Simulation summary

Task: estimate the MACE-MPA-0 (machine-learned potential) result for Ru2CuAl in Pmm2.
Answer: bulk modulus 207 GPa

Task: estimate the PET-OMat-S (machine-learned potential) result for AlBP₂ in P4̄m2 (-1.5% biaxial strain parallel to (110)).
Answer: volume 15.8 Å³/atom

Task: estimate the GGA-PBEsol result for TiVB2 in P4/mmm.
Answer: elastic constant C13 69.27 GPa, elastic constant C33 508.0 GPa, elastic constant C44 83.28 GPa, Drude plasma energy (mean over directions) 5.957 eV, Drude plasma energy (in the basal plane) 5.933 eV and Drude plasma energy (along c) 6.006 eV

Experimentally, NiSi2 (Fm-3m) at ambient pressure has a volume of 13.17 Å³/atom (diffraction).
Task: estimate the GFN1-xTB (tight binding) result for CaF2-type nickel disilicide (8 GPa).
Answer: volume 14.0 Å³/atom

Task: estimate the GGA-PBEsol result for potassium lithium sulfide (KLiS) in P4/nmm.
Answer: bulk modulus 31 GPa

Q: What does GGA-PBEsol give for Sr₂CuO₃ (distrontium cuprate) in Immm?
A: The density of states within about 0.2 eV of the Fermi level is 0.117 states/eV per atom, the shear modulus (Hill average) is 60.06 GPa, the Young's modulus (Hill average) is 151.9 GPa, the Poisson's ratio (Hill average) is 0.265, the longitudinal speed of sound in a polycrystal is 5.812 km/s and the transverse speed of sound in a polycrystal is 3.287 km/s.

Experiment gives unstrained CdBr2 (R-3m) a band gap of 4.5 eV.
Q: What does HSE06@PBE give for CdCl2-type cadmium bromide in R3̄m ([112̄0] axis strained uniaxially by +3%)?
A: The calculated smallest direct gap is 3.856 eV.

Experiment gives TaV2 (Fd-3m) a volume of 15.29 Å³/atom (diffraction).
Q: What does GGA-PBE give for C15 TaV2 in Fd-3m?
A: The volume is 15.1 Å³/atom.

Experimentally, Sb (R-3m) has a volume of 29.96 Å³/atom (4 K, diffraction).
Task: estimate the GGA-PBEsol result for rhombohedral Sb in R-3m.
Answer: volume 29.8 Å³/atom

Q: What does HSE06@PBE give for sodium indium selenide (NaInSe₂) in R3̄m (-3.6% biaxial strain parallel to (0001))?
A: The calculated smallest direct gap is 2.063 eV.

When unstrained InP (F-43m) is measured, the density is 4.787 g/cm³ (300 K).
Task: estimate the GGA-PBEsol result for zinc-blende indium phosphide in F4̄3m ([001] axis strained uniaxially by +1.5%).
Answer: density 4.758 g/cm³, mean distance to the nearest neighbour 2.547 Å, shortest distance from In to its first shell of neighbours 2.547 Å, longest distance from In to its first shell of neighbours 2.547 Å and mean transverse strain -0.531 %

Q: What does GGA-PBEsol give for copper silver bromide (CuAg₃Br₄) in Pm3̄m?
A: The volume is 21.9 Å³/atom.

Experiment gives Mo (Im-3m) a product of resistivity and mean free path of 7.7 10⁻¹⁶ Ω m² (film, 295 K, by Fuchs' model, Fuchs-Sondheimer fit of resistivity against thickness). Experiment gives unstrained Mo (Im-3m) a plasma energy of 7.5 eV.
Q: What does r²SCAN give for bcc molybdenum (strained +4.5% in shear between [110] and [001])?
A: The density of states within about 0.2 eV of the Fermi level is 0.561 states/eV per atom, the mean Fermi velocity is 8.464 10⁵ m/s, the Drude plasma energy (mean over directions) is 8.730 eV, the resistivity times mean free path, ρλ (mean over directions) is 6.152 10⁻¹⁶ Ω m², the energy relative to the unstrained cell is 10.64 meV/atom and the shear stress is 4.619 GPa.

Q: What does PET-OMAD-S (machine-learned potential) give for ruthenium cobalt silicide (RuCoSi₂) in P4/mmm?
A: The elastic constant C44 is 94.28 GPa, the Poisson's ratio (Hill average) is 0.321, the longitudinal speed of sound in a polycrystal is 6.863 km/s, the transverse speed of sound in a polycrystal is 3.526 km/s and the elastic Debye temperature is 522.8 K.

Q: What does GW (G₀W₀@PBE) give for thallium sodium rhodium fluoride (Tl₂NaRhF₆) in Fm3̄m?
A: The calculated band gap is 4.48 eV.

Task: estimate the GW (G₀W₀@PBEsol) result for In₂AlPAs₂ in I4̄m2.
Answer: calculated smallest direct gap 1.289 eV